Simulation summary

- BaS₂ [I4/mcm], (001) plane strained biaxially by +0.5%: PBEsol average volume per atom 27 Å3/atom [measured: unstrained BaS2 (C2/c): volume = 29.04 Å³/atom (diffraction)]
- ordered NaBeAs₀.₂₅P₀.₇₅ [Imm2]: HSE12 (remark: without LO-TO splitting) highest Γ-point phonon frequency 682 cm^-1
- NbO-type NW, (001) plane strained biaxially by -1%: HSE06 calculated band gap 0.0 eV
- O₄VY [I4₁/amd], (001) biaxial strain, ε∥ = -4.5%, ε⊥ = 0: DD-r2SCANH calculated band gap 5.5 eV [measured: unstrained O4VY (zircon, I41/amd): band gap = 3.8 eV (single crystal, optical absorption and reflectance)]